Computed values

r2SCAN run on yttrium tantalum carbide (YTaC2) (R-3m), Zr atom occupying a Ta lattice site (Zr_Ta), 1 in 7 finished: D(E) averaged from about 0.4 eV below to about 0.4 eV above EF = 0.187 states/eV per atom
r2SCAN run on titanium dioxide(B) (C2/m), (0 0 1) face, 18.8 Å film finished: E_vac − E_CBM = 4.27 eV [observed: TiO2 (phase not stated): electron affinity = 4 eV]
PBEsol run on Cs2SnI6 (Fm-3m), (111) surface, 7.0 Å film finished: E_vac − E_CBM = 5.13 eV
r2SCAN run on theta-CuAl2 (I4/mcm) finished: D(E) averaged from about 0.2 eV below to about 0.2 eV above EF = 0.317 states/eV per atom
revPBE run on Ag (silver), (001) film, about 12 Å thick, with Cu for the outermost Ag finished: D(E) averaged from about 0.2 eV below to about 0.2 eV above EF = 0.286 states/eV per atom
r2SCAN run on zirconium carbide (Zr3C2) (R-3c) finished: D(E) averaged from about 0.4 eV below to about 0.4 eV above EF = 0.565 states/eV per atom
PBEsol run on manganese nickel telluride (MnNiTe2) (R-3m), (11-20) face, 3.8 Å film (remark: doubtful) finished: magnetic moment per atom = 0.75 μ_B/atom
PBE run on tantalum lead selenide (TaPbSe2) (P-6m2), (11-20) face, 3.4 Å film finished: calculated energy band gap = 0.00 eV [observed: bulk TaPbSe2 (P-6m2): band gap = 0 eV (a metal, no gap)]
LDA run on zirconium titanium nitride (ZrTi2N3) (I4/mmm), Sn atom occupying a Ti lattice site (Sn_Ti), 1 in 10 (remark: doubtful: it includes the strain energy of another functional's geometry) finished: substitutional energy = 6.67 eV
PBE run on scandium aluminum bismuth oxide (ScAl2BiO6) (R3) finished: volume = 10.8 Å3/atom
PBE run on Rh-Al compound RhAl3 (Pm-3m), (1 1 1) face, 8.9 Å film (remark: doubtful: it includes the strain energy of another functional's geometry) finished: E_surf = 0.66 J/m²
PBE run on ordered Ge0.75Si0.25 (P63mc), (10-10) face, 6.9 Å film, hydrogen-capped finished: calculated Eg (direct) = 1.113 eV